{"compound": "C8H12N4", "space_group": "P-1, triclinic", "system": "at a pressure of 2 GPa", "lab value": "C8H12N4 (P-1) at ambient pressure: volume 9.86 Å³/atom (183 K, diffraction)", "method": "HSE06+D3(BJ)", "atomic volume [Å^3/atom]": 8.2}
{"compound": "ZrCoPtAl", "space_group": "F-43m, cubic", "system": "lattice fixed to that of TiCoPtAl", "method": "PBEsol", "reflectivity R(λ = 589 nm) [%]": 46.27, "n(589 nm)": 3.916, "extinction coefficient k at 589 nm": 2.233, "n(193 nm)": 1.999, "extinction coefficient k at 193 nm": 2.041}